First-principles data

MgPt₆Sn (P4/mmm, No. 123), with the lattice vectors of MgPt₆Al / HSE06 / N(E) within ~0.2 eV of EF 0.486 states/eV per atom
Li₂HgCl₃I (P1, No. 1) / PBEsol / Debye temperature from elastic constants 128.4 K
α-SnSe (Pnma), +2.25% shear strain between [010] and [100] / optB88-vdW / lowest Γ-point phonon frequency excluding acoustic modes (imaginary reported as negative) 14.28 cm^-1
CuPtAl₂ (Cmmm, No. 65) / PBEsol (remark: doubtful: it relaxed to a cell whose proportions differ from the given one's by over 8%) / Drude ħω_p (c-axis component) 7.976 eV / orientationally averaged ρλ figure of merit 9.571 10⁻¹⁶ Ω m² / ab-plane ρ × λ 9.978 10⁻¹⁶ Ω m² / out-of-plane (c-axis) ρλ product 8.850 10⁻¹⁶ Ω m² / VRH Poisson's ratio 0.366 / polycrystalline P-wave velocity 4.951 km/s
zinc-blende BN, +2.4% [001] uniaxial strain, lateral dimensions fixed / LDA / calculated direct gap Eg,dir 8.455 eV [measured: BN (hexagonal (h-BN), P63/mmc): smallest direct gap 6.4 eV (film, 300 K, photocurrent spectroscopy)]
TiWSi (P4/nmm, No. 129) / PET-OMat-S (machine-learned potential) (remark: without LO-TO splitting) / highest optical phonon frequency at Γ 378 cm^-1
ordered Rh₃As₁.₅P₀.₅ (Fmm2, No. 42) / r2SCAN / formation enthalpy -0.6 eV atom⁻¹
Hf₂CP (P6₃/mmc, No. 194) / MACE-MPA-0 (machine-learned potential) / elastic tensor component C44 136.0 GPa / VRH Poisson's ratio 0.250 / polycrystalline P-wave velocity 5.517 km/s / S-wave velocity of the polycrystalline material 3.187 km/s / Debye temperature from elastic constants 425.8 K
Li₂MgGeSe₃S (P1, No. 1) / r2SCAN / lowest Γ-point phonon frequency excluding acoustic modes (imaginary reported as negative) 76.49 cm^-1 / mean electronic dielectric constant ε∞ 4.644 / long-wavelength refractive index n∞ averaged over polarisation directions 2.155
NaAlSnTeSe3 (P1), at 6 GPa / HSE12 / calculated direct gap Eg,dir 2.873 eV
Lu₂Pt₂Al (Immm, No. 71), with the lattice vectors of Lu₂Ni₂Al / PBEsol / N(E) within ~0.2 eV of EF 0.612 states/eV per atom
PdAuAgIn (Pmmm) / PBEsol / calculated energy band gap 0.0 eV